Calculations on K2LuGaO4 (P2/m) with r2SCAN yield a density ρ of 5.863 g cm⁻³, an average nearest-neighbor distance of 2.253 Å, a cell length a of 5.540 Å, a b-axis length of 3.232 Å, a unit-cell parameter c of 6.401 Å and an angle between the a and c axes of the conventional cell of 107.0 degrees.
With PBEsol, we obtain for Ti2N2O (No. 139) (remark: doubtful) a mean electronic dielectric constant ε∞ of 9.809, a directionally averaged lattice thermal conductivity κL at 300 K of 23.32 W/(m·K), a lattice thermal conductivity perpendicular to the c axis at 300 K of 24.64 W/(m·K), a lattice thermal conductivity parallel to c (300 K) of 20.67 W/(m·K), an isotropic average of the lattice thermal conductivity tensor at 300 K in the absence of isotopic disorder of 23.48 W/(m·K) and a zero-frequency electronic refractive index (directional average) of 3.132.
With LDA, we obtain for Ta4Zr2C3 (No. 157) (cell parameters taken from Ta4Nb2C3) an electronic DOS in a window of about ±0.2 eV centered on the Fermi energy of 0.698 states/eV per atom.
Calculations on CdSiPBi (No. 24) (under uniaxial strain of +2.4% in the [010] direction) with AM05 yield a strain energy Es of 2.239 meV per atom and a longitudinal stress in uniaxial tension (+) or compression (−) of 1.169 GPa.
Calculations on La2YLuO6 (No. 187) with r²SCAN+D3(BJ) yield an electron effective mass of 0.54 m_e.
With TM, we obtain for ordered Cd0.5Hg0.5S0.25Se0.5Te0.25 (No. 38) a calculated energy gap of 0.00 eV.
With PBEsol, we obtain for MoVC (No. 11) a mean atomic volume of 11.5 Å³ per atom.
Calculations on BeCdO2 (I-42d) (at 4.5 GPa) with r2SCAN (remark: without LO-TO splitting) yield a maximum zone-center phonon frequency (no LO-TO splitting) of 717 1/cm.
With r2SCAN, we obtain for PtPd2 (No. 164) (biaxial ε∥ = +2%, (0001) plane) a wavenumber of the lowest-lying optical phonon at the Brillouin zone centre (negative if imaginary) of 82.69 1/cm.
Calculations on InAl2P3 (No. 119) (under uniaxial strain of +1% in the [001] direction) with r2SCAN (remark: without LO-TO splitting) yield a maximum zone-center phonon frequency (no LO-TO splitting) of 440 1/cm.
With GFN1-xTB (tight binding), we obtain for ordered In0.4Ga0.6P (No. 160) a mean atomic volume of 23.7 Å³ per atom.
With PBEsol, we obtain for Nb4W (No. 87) (biaxial ε∥ = -0.75%, (001) plane) a mean atomic volume of 17.0 Å³ per atom.
Calculations on ordered AuAlS0.5Te0.5Se (No. 5) with PBEsol (remark: doubtful) yield a hole eff. mass (directional harmonic avg.) of 0.603 m_e.
With PBEsol, we obtain for BaNiBr6 (No. 166) a mean atomic volume of 27.4 Å³ per atom.
With HSE06, we obtain for ordered FrRb3Te1.5Se0.5 (No. 42) a ΔHf of -1.10 eV/atom.
With r2SCAN, we obtain for TiCuAl (Imma) a density ρ of 5.293 g cm⁻³, an average nearest-neighbor distance of 2.607 Å, a cell length a of 4.949 Å, a b-axis length of 5.079 Å, a unit-cell parameter c of 6.908 Å and a mean distance d_avg of the 16 nearest atoms from the Ti site of 2.947 Å.
With PBEsol, we obtain for BaPb3F8 (No. 221) an electron effective mass of 1.03 m_e.
In experiments on ZrO2 (monoclinic, P21/c), the smallest direct gap is 5.3 eV (electron energy loss spectroscopy). Calculations on cotunnite-type zirconium(IV) oxide with SOGGA11-X yield a calculated lowest direct band-gap energy E_dir of 6.610 eV.
Calculations on NaICl2 (No. 15) with PBEsol yield a wavenumber of the lowest-lying optical phonon at the Brillouin zone centre (negative if imaginary) of 27.57 1/cm.
Calculations on Ti5WSb2 (P-4m2) with mBEEF yield a mean atomic volume of 16.9 Å³ per atom.
With PBEsol, we obtain for SrMgLa2 (No. 25) a mean atomic volume of 34.7 Å³ per atom.
With r2SCAN, we obtain for ordered AgInSe0.5S0.5Te (No. 1) (remark: without LO-TO splitting) a maximum zone-center phonon frequency (no LO-TO splitting) of 290 1/cm.
With PBEsol, we obtain for ordered W0.5Mo0.5SiC2 (No. 156) a mean atomic volume of 11.4 Å³ per atom.
With HSE06, we obtain for PdCuGa4 (P4/mmm) (remark: doubtful: it includes the strain energy of another functional's geometry) a ΔHf of -0.32 eV/atom.
Calculations on CaPtGa (No. 194) with PBEsol (remark: without LO-TO splitting) yield a maximum zone-center phonon frequency (no LO-TO splitting) of 218 1/cm.
With r2SCAN, we obtain for Ta2TiC3 (No. 139) a mean atomic volume of 10.9 Å³ per atom.
Calculations on YHfPdCu (No. 216) with HSE06 yield a wavenumber of the lowest-lying optical phonon at the Brillouin zone centre (negative if imaginary) of 37.23 1/cm.
Calculations on FrRbK2OCl2 (No. 107) with PET-MAD-S 1.6 (machine-learned potential) yield a compression modulus of 15 GPa.
With BEEF-vdW, we obtain for TiVS4 (No. 10) (cell parameters taken from HfVS4) (remark: doubtful: it relaxed to a cell whose proportions differ from the given one's by over 8%) a magnetic moment of 0.17 μB per atom.
Calculations on Cd2Zn3Se5 (Imm2) with PBEsol (remark: without LO-TO splitting) yield a maximum zone-center phonon frequency (no LO-TO splitting) of 222 1/cm.
With LDA, we obtain for CaTlO6Br (P312) a calculated energy gap of 0.73 eV.
With LDA, we obtain for Ca2WSeO8 (I-4) a mean atomic volume of 11.9 Å³ per atom.